Simulation summary

The (001) surface of iron arsenic sulfide (FeAsS) in P21/c, no. 14 (10.5 Å film) was studied in PBE (remark: doubtful), where its work function equals 4.57 eV.
The (110) surface of body-centered cubic gold (4.7 Å film) was studied in AM05, where its work function equals 5.39 eV. In the lab, Au (fcc, Fm-3m) shows a work function of 5.37 eV ((110) face).
Within r2SCAN+D4, the (110) surface of LiIn in Pm-3m, no. 221 (9.4 Å film) is found to have a work function of 3.45 eV.
A sheet of NbS2 in P-3m1 (1 layer) was studied in vdW-DF, where its work function equals 5.41 eV.
The (110) surface of tantalum phosphide (TaP) in I41md, no. 109 (5.9 Å film) was studied in PBE, where its work function equals 3.88 eV.
The (100) surface of Pt2GeSi in Pmma, no. 51 (9.8 Å film) was studied in LDA, where its work function equals 5.09 eV.
Within vdW-DF-C09, the (010) surface of o-zirconium ruthenium phosphide (7.7 Å film) is found to have a work function of 3.96 eV.
Within LDA, the (0001) surface of Hf3Sb in P63/mmc (5.2 Å film) is found to have a work function of 4.31 eV.
The (100) surface of B31 rhodium germanide (5.7 Å film) was studied in PBE, where its work function equals 4.76 eV.
An ultrathin sheet of MnSSe in P2/m, no. 10 (1 layer) was studied in LDA, where its work function equals 5.60 eV.
Within PBEsol, a film with its surfaces parallel to the (11-20) planes of AlCu (about 8 Å thick ({110} on the underlying cubic axes), with Rh for the outermost Cu) is found to have a work function of 4.58 eV.
The (001) surface of Ni3Sn2Bi2 in C2/m, no. 12 (15.7 Å film) was studied in r²SCAN, where its work function equals 4.16 eV.